DFT (PBE) run on Pb2HfTiO6 (Pmm2, #25), +2.4% (001) biaxial strain, out-of-plane dimension fixed finished: E(ε) − E(0) = 13.82 meV per atom, average in-plane stress (σxx + σyy)/2 (tensile > 0) = 6.555 GPa
r2SCAN meta-GGA run on Nb2MoN3 (P-6m2, #187) finished: density of states N(E) averaged over approximately EF ± 0.2 eV = 0.371 states/eV per atom
revPBE run on hematite (diiron trioxide) (remark: doubtful: the run may have ended in a false, metastable or unconverged electronic or spin state) finished: theoretical VBM–CBM gap = 0.32 eV; vs experiment: band gap = 2.2 eV (hematite, direct)
LAK run on K2PbSnO3 (C2, #5) (remark: doubtful: it includes the strain energy of another functional's geometry) finished: enthalpy of formation = -1.62 eV/atom
DFT-LDA run on Sn5C4Ge (P3m1) (remark: doubtful: it includes the strain energy of another functional's geometry) finished: enthalpy of formation = 0.79 eV/atom
DFT (PBEsol) run on ZrHfO4 (P-4m2), +1% biaxial strain in the (001) plane finished: lattice parameter a = 3.605 Å, unit-cell edge length c = 5.134 Å, crystallographic density Dx = 8.306 g cm⁻³, average nearest-neighbour interatomic distance = 2.077 Å, shortest center-to-vertex distance in the O coordination polyhedron = 2.071 Å, longest O bond length in the first coordination shell = 2.082 Å
MACE-MPA-0+D3(BJ) (machine-learned potential) run on CdZn2Ga2O6 (R3m, #160) finished: lowest q = 0 optical phonon frequency ν_opt (minus sign if imaginary) = 37.25 cm^-1
DFT (PBE) run on wolfram finished: volume = 16.1 Å3/atom; vs experiment: volume = 15.85 Å³/atom (diffraction)
SevenNet-l3i5+D3(BJ) (machine-learned potential) run on SnGeSi2O8 (Pm, #6) finished: volume = 9.3 Å3/atom
DFT (PBEsol) run on Ta5NbN6 (R3, #146), P = 6 GPa finished: lattice parameter a = 5.364 Å, unit-cell edge length c = 18.10 Å, crystallographic density Dx = 11.95 g cm⁻³, average nearest-neighbour interatomic distance = 1.958 Å, shortest center-to-vertex distance in the N coordination polyhedron = 1.956 Å, longest N bond length in the first coordination shell = 2.100 Å
DFT (PBEsol) run on Al3InN4 (Pm-3m, #221) (remark: doubtful) finished: directionally averaged hole effective mass (harmonic mean) = 0.400 mₑ
DFT (PBEsol) run on pyrochlore indium digermanate, P = 6 GPa finished: lowest q = 0 optical phonon frequency ν_opt (minus sign if imaginary) = 68.77 cm^-1, direction-averaged optical dielectric constant = 4.611, mean long-wavelength refractive index = 2.147, birefringence Δn (ne − no) = 0.000
DFT (PBE) run on δ3-molybdenum mononitride, -3% (0001) biaxial strain, out-of-plane dimension fixed finished: density of states N(E) averaged over approximately EF ± 0.4 eV = 0.414 states/eV per atom
r2SCAN meta-GGA run on alpha-manganous sulfide (remark: not the ground state) finished: density of states N(E) averaged over approximately EF ± 0.2 eV = 0.109 states/eV per atom, DOS spin polarization near EF = 26.84 %, isotropic shear modulus μ (Hill approximation) = 44.42 GPa, Hill Young's modulus EH = 111.9 GPa, C11 = 133.6 GPa, C12 = 49.72 GPa; vs experiment: C11 = 143 GPa (NaCl structure), C12 = 74 GPa (NaCl structure)
DFT (PBE) run on Ba2LaIrO6 (R-3, #148), +2.4% (0001) biaxial strain finished: relative change in the (0001) interplanar spacing = -2.512 %
SevenNet-l3i5 (machine-learned potential) run on Cr2MnSb3 (P-3m1, #164), -1% (0001) biaxial strain finished: E(ε) − E(0) = 1.312 meV per atom, average in-plane stress (σxx + σyy)/2 (tensile > 0) = -1.018 GPa